DFT results

| Crystal | Symmetry | Case | measured | Functional | Calculated band gap [eV] |
|---|---|---|---|---|---|
| ordered Si0.5Ge0.5 | C2/m, #12 | +0.75% isotropic strain within the (100) plane | Si0.5Ge0.5 (alloy, amorphous): optical gap = 1.45 eV (film, hydrogenated a-Si,Ge:H, about 50 at.% Ge, glow discharge, Tauc plot) | PBEsol | 0.4 |
| WSSe | R3m, #160 | - | WSSe (R3m): optical gap = 1.84 eV (film, 1 layer, photoluminescence band centre) | PBE0@PBE | 2.0 |
| ordered Ga0.75In0.25N | I4/mmm, #139 | using the Sc3InN4 cell parameters | Ga0.75In0.25N (alloy, wurtzite, P63mc): band gap = 2.71 eV (film, spectroscopic ellipsometry) | AM05 | 0.0 |
| ordered Ga0.5Al1.5S3 | R3, #146 | -0.8% isotropic strain within the (0001) plane | - | HSE06+D3(BJ) | 2.8 |